Within HSE06, Zn4HgSe2Te3 [R3m, no. 160] is found to have a computed smallest direct gap of 1.094 eV.
Within OFR2, sodium lutetium sulfide (NaLuS2) [R-3m, no. 166] (+3% biaxial strain in the (0001) plane) is found to have a computed smallest direct gap of 3.314 eV.
AlIn3SbPAs2 [Cm, no. 8] was studied in HSE06, where its computed smallest direct gap equals 0.464 eV and its hole mass (harmonic mean over directions) equals 0.122 m_e.
Within LAK, NaScO2 [I41/amd] is found to have a computed smallest direct gap of 4.227 eV.
Within vdW-DF-cx, CaAu2SiS4 [Pmn21, no. 31] is found to have a computed smallest direct gap of 2.084 eV.
Within rVV10, CrCu2S4 [I-42m, no. 121] (at 8 GPa) is found to have a computed smallest direct gap of 0.591 eV.
Within HSE06, AlGaB3N5 [R3m, no. 160] (at 5 GPa) is found to have a computed smallest direct gap of 4.873 eV.
Within LDA, BeGePAs [I212121, no. 24] (on the lattice of BeSnPAs) is found to have a computed smallest direct gap of 1.135 eV.
aluminum antimonide (AlSb) [P42/mnm, no. 136] was studied in HSE06, where its computed smallest direct gap equals 1.563 eV. Experimentally, AlSb (F-43m) has a smallest direct gap of 2.22 eV (single crystal, 300 K, p-type, electroreflectance).
VCu2NaSe4 [P-42m, no. 111] was studied in HSE06, where its computed smallest direct gap equals 1.892 eV.
Within r2SCAN+rVV10, NiBa3O4 [I4/mmm, no. 139] (on the lattice of Ba3PtO4) is found to have a computed smallest direct gap of 1.884 eV.
Within WC, antimony sulfobromide (SbSBr) [C2/m, no. 12] (at 8 GPa) is found to have a computed smallest direct gap of 1.274 eV. When SbSBr (Pnma) at ambient pressure is measured, the band gap is 2.22 eV.